Simulation summary

Crystal  Symmetry  Case  Method  Result  observed
1T-HfS2  -  -0.75% (0001) biaxial strain  GW (G0W0 from r2SCAN)  computed lowest direct band-gap energy E_dir 3.043 eV  -
WSSe  P3m1  -  HISS+SOC  computed lowest direct band-gap energy E_dir 1.353 eV  WSSe (alloy, P63/mmc): optical gap = 1.77 eV (1 layer, micro-photoluminescence peak)
BeHgZn2S4  R3m  +1.5% uniaxial deformation along [1-100]  DD-RSH-CAM  computed lowest direct band-gap energy E_dir 2.453 eV  -
ZnCN2  R-3m  -1.6% (11-20) biaxial strain  vdW-DF-cx  computed lowest direct band-gap energy E_dir 3.522 eV  -
LuScV2O8  I-4m2  -  HISS  computed lowest direct band-gap energy E_dir 5.206 eV; direction-averaged hole mass m_h (harmonic mean) 4.229 m_0; polycrystalline shear modulus in the Voigt-Reuss-Hill approximation 59.43 GPa; Hill Young's modulus E_H 158.8 GPa; elastic tensor component C11 281.5 GPa; elastic tensor component C12 69.47 GPa  -
α-cristobalite SiO2  P41212  -  HSE06  computed lowest direct band-gap energy E_dir 7.418 eV  SiO2 (P42/mnm): optical gap = 8.75 eV (single crystal, 290 K, optical absorption threshold)
r-BN  R3m  -1.5% uniaxial deformation along [11-20]  HSE06  computed lowest direct band-gap energy E_dir 6.143 eV  BN (hexagonal (h-BN), P63/mmc): smallest direct gap = 6.45 eV (film, doped, 300 K, photocurrent excitation spectroscopy)
BaMg5P4  P-3m1  -  HSE06  computed lowest direct band-gap energy E_dir 2.237 eV; direction-averaged hole mass m_h (harmonic mean) 0.325 m_0  -
MgAg2SiSe4  I-42m  +1.5% uniaxial strain along [001]  r2SCAN+SOC  computed lowest direct band-gap energy E_dir 1.225 eV  -
CsBrF2  Pnnm  at 2 GPa  DD-r2SCANH  computed lowest direct band-gap energy E_dir 7.650 eV  -
CaZnP  C2/m  +3% uniaxial deformation along [010]  GW (G0W0 from r2SCAN)  computed lowest direct band-gap energy E_dir 1.380 eV  -
CdZn2HgSeTe3  Cm  -  sX-LDA  computed lowest direct band-gap energy E_dir 0.920 eV  -
SrGa4O7  C2/c  uniaxially strained by +1.5% along [010], zero transverse strain  SCAN0  computed lowest direct band-gap energy E_dir 5.260 eV  -
Mg4N2Se  Cmcm  -  TASK  computed lowest direct band-gap energy E_dir 2.602 eV  -
MgSnF6  R-3  -  r2SCAN  computed lowest direct band-gap energy E_dir 6.324 eV  -
SnSi7  Pmm2  in the GeSi7 lattice  HSE06  computed lowest direct band-gap energy E_dir 0.821 eV  -